ordered Ta1.5Nb0.5O5 [P1], under uniaxial strain of +1.5% in the [100] direction / evGW0@r2SCAN / computed minimum vertical band gap: 4.857 eV
C8H8N18O8 [P-1], under biaxial strain of +2% in the (001) plane / PBE0 / computed minimum vertical band gap: 3.704 eV
OsTlBr6 [R-3m] / r²SCAN (remark: doubtful) / effective mass of electrons: 2.07 m0
Ba2MgS3 [P-3m1] / GGA-PBEsol / formation enthalpy: -1.8 eV atom⁻¹
Cu2NiSn [P4/mmm] / HSE (remark: without LO-TO splitting) / maximum zone-center phonon frequency (no LO-TO splitting): 214 cm⁻¹
Ti9Cd3CN2 [P-3m1] / GGA-PBEsol / density of states within about 0.4 eV of the Fermi energy: 0.737 states/eV per atom
Ti2Fe2RhNiAl2 [P-4m2] / PET-OMat-S (machine-learned potential) (remark: without LO-TO splitting) / maximum zone-center phonon frequency (no LO-TO splitting): 392 cm⁻¹
HfZr2Cu [P4/mmm] / WC (remark: doubtful) / mean Fermi velocity ⟨vF⟩: 2.933 10⁵ m/s
α-titanium aluminium carbide 312, under biaxial strain of -3% in the (11-20) plane / HSE / volume: 12 A^3/atom
Li2SOH2 [P1], P1 order with 58% unlike pairs / AM05 / harmonic average of the effective mass of holes over crystal directions: 1.049 m0
C8H10S4 [P2_1] / HSE06+D3 / ρ_calc: 1.518 g/cc / mean nearest-neighbor separation: 1.226 angstrom / a-axis lattice constant: 6.198 angstrom / b-axis lattice constant: 14.24 angstrom / c-axis lattice parameter: 6.244 angstrom / lattice angle β of the conventional cell: 111.4 °
TlNiAlF6 [P312] / mTASK / computed bandgap energy: 3.9 eV
C10H4F3NO2S [P2_1/c], under an applied pressure of 8 GPa / r2SCAN+D3(BJ) / a-axis lattice constant: 5.556 angstrom / b-axis lattice constant: 20.50 angstrom / c-axis lattice parameter: 7.867 angstrom / ρ_calc: 2.410 g/cc / mean nearest-neighbor separation: 1.259 angstrom / smallest first-neighbour distance of fluorine: 1.341 angstrom; vs experiment: C10H4F3NO2S (P21/c): a = 6.012 Å (single crystal, 120 K, single-crystal X-ray diffraction, on the paper's own axes)
CdGa4Sb4S [R3m] / MACE-MPA-0 (machine-learned potential) / incompressibility: 48 GPa
Cs2SeCl2Br4 [I4/mmm] / GGA-PBEsol / formation enthalpy: -1.2 eV atom⁻¹
La2Ni4RhB4 [Fmmm] / AM05 (remark: doubtful: it includes the strain energy of another functional's geometry) / formation enthalpy: -0.5 eV atom⁻¹
Ta3TiV2Pt2 [I4mm] / GGA-PBEsol / density of states within about 0.2 eV of the Fermi energy: 0.882 states/eV per atom / Voigt–Reuss–Hill shear modulus: 61.61 GPa / polycrystalline Young's modulus (Hill): 169.2 GPa / stiffness matrix element C11: 313.8 GPa / stiffness matrix element C12: 165.9 GPa / stiffness matrix element C13: 181.6 GPa
ordered Sn0.5Ge0.5 [P6_3mc] / r²SCAN / density of states within about 0.2 eV of the Fermi energy: 0.018 states/eV per atom / Voigt–Reuss–Hill shear modulus: 36.04 GPa / polycrystalline Young's modulus (Hill): 88.69 GPa / energy relative to the P21 phase: -110.5 meV atom⁻¹ / ν (Hill average): 0.230 / empirical Vickers hardness estimate: 5.442 GPa
LiNO3 [R-3c], +0.5% uniaxial strain along [1-100] / GGA-PBEsol / average strain perpendicular to the loading direction: -0.111 %
B11 TiAg [P4/nmm], under uniaxial strain of +0.8% in the [110] direction / rev-vdW-DF2 (remark: doubtful) / mean Fermi velocity ⟨vF⟩: 3.435 10⁵ m/s
PtInPb [P4/nmm], on the lattice of PtAlIn / HSE12+SOC / computed bandgap energy: 0.0 eV
SrCuNiP2 [F222], F222-ordered / optB88-vdW / computed bandgap energy: 0.0 eV
VRuCoCd [P4mm] / AM05 / density of states within about 0.2 eV of the Fermi energy: 0.534 states/eV per atom
Pt2GeSi2 [P6_3/mmc], with the lattice vectors of Pt2SnSi2 / r²SCAN / density of states within about 0.2 eV of the Fermi energy: 0.348 states/eV per atom